r2SCAN run on KFe2S3 (Cmcm), at 300 K finished: cutoff frequency for 50% of the phonon heat transport = 75 cm^-1, cutoff frequency for 90% of the phonon heat transport = 197 cm^-1
r2SCAN+rVV10 run on Ba2SrBi2 (Cmc21), at 300 K finished: third-order anharmonic force in classically sampled thermal configurations as a percent of the harmonic force = 20, 100 × τ_4ph⁻¹/τ_total⁻¹ for heat-carrying modes = 9, Wigner coherence term as a percentage of total κ_L = 13
r2SCAN+rVV10 run on TlNdSe2 (thallium neodymium selenide) (R-3m, No. 166), at T = 300 K finished: median mean free path of heat carriers = 8.0 nm, median v_g of heat-carrying phonons = 1.6 km s⁻¹, median relaxation time of heat-carrying phonons = 6.5 ps
r2SCAN run on MnP-type PtGe (Pnma) finished: N(E_F) with SOC = 0.25 per eV per atom
r2SCAN run on BiGa2S4 (P4/nnc), at 300 K finished: median group velocity of heat-carrying phonons along the direction of lowest thermal conductivity = 1.5 km s⁻¹, median τ_ph (heat carriers, lowest-κ direction) = 47 ps
r2SCAN+rVV10 and r2SCAN run on Mg3Se2S (Cc, No. 9) finished: dimensionless Fröhlich coupling strength for electrons = 0.749, conduction-band polaron binding energy = 35 meV, electron polaron mass = 0.26 m0, hole Fröhlich coupling constant = 2.11, hole polaron binding energy = 100 meV, average longitudinal optical (LO) phonon energy = 46 meV
r2SCAN run on X2-Lu2SiO5 (C2/c, No. 15) finished: pressure derivative of the highest mode frequency = 6.7 cm-1/GPa, mode Grüneisen parameter of the highest-frequency phonon = 0.71, bulk modulus = 106 GPa; vs measured: bulk modulus 113 GPa (polycrystal, 295 K, impulse excitation)
r2SCAN run on Sr4HfZr3O12 (P-1) finished: wavenumber of the most intense infrared band = 505 cm^-1, intensity of the strongest IR band = 2482 km/mol, total infrared absorption intensity = 24704 km/mol, max. polar LO freq. = 708 cm^-1